Computed values

PBE+D3(BJ) predicts that an isolated sheet of ordered WS1.5Se0.5 (Pmc21) (1-layer slab) has a computed band gap of 1.8 eV.
RPBE predicts that the PtNiSi2 (1 0 0) surface (Pmn21) (3.5 Å slab) has a computed band gap of 0.0 eV.
DFT-PBEsol gives the Li2ZnGeO4 (0 1 0) surface (C2/m) (7.3 Å slab) a computed band gap of 2.3 eV.
HSEsol gives AgCuBr2 (R3m) a computed band gap of 1.9 eV.
Experiment gives KF (Fm-3m) a band gap of 11.0 eV. DFT-r2SCAN predicts that KF (Fm-3m) has a computed band gap of 6.6 eV.
LAK predicts that a (100)-oriented film of ordered Mg0.8Zn0.2O (approximately 9 Å thick, {211} in cubic notation, with tin replacing the outermost magnesium) has a computed band gap of 1.1 eV.
DFT-HSE06 gives the ordered Hg0.2Zn0.8Se0.6Te0.4 (11-20) surface (R3m) (8.3 Å slab) a computed band gap of 2.2 eV.
When bulk ZrNCl (R-3m) is measured, the band gap is 3.0 eV. HSEsol predicts that an isolated sheet of ZrNCl (R-3m) (1-layer slab) has a computed band gap of 2.9 eV.
DFT-PBEsol predicts that the GaAl2As3 (0 0 1) surface (Immm) (5.6 Å slab) has a computed band gap of 0.0 eV.
DFT (LDA) predicts that a sheet of Sb2O2BrI (P4mm) (1 layer) has a computed band gap of 1.2 eV.
DFT-r2SCAN predicts that the MnFe2Co (1 1 0) surface (P4mm) (5.9 Å slab) has a computed band gap of 0.0 eV.
RPBE predicts that ordered In0.4Ga0.6As0.8Sb0.2 (Cm) has a computed band gap of 0.0 eV.
PBE0 predicts that an isolated sheet of ordered SnS1.5Se0.5 (C2/m) (2-layer) has a computed band gap of 2.4 eV.
HSE06@PBE predicts that an isolated sheet of Mo3S4Se2 (Cm) (1-layer slab) has a computed band gap of 2.3 eV.
DFT-PBE predicts that TiGaSb (Fdd2) has a computed band gap of 0.0 eV.
HSE06@PBE predicts that Tl3Ga3Se5Te (Cm) has a computed band gap of 0.7 eV.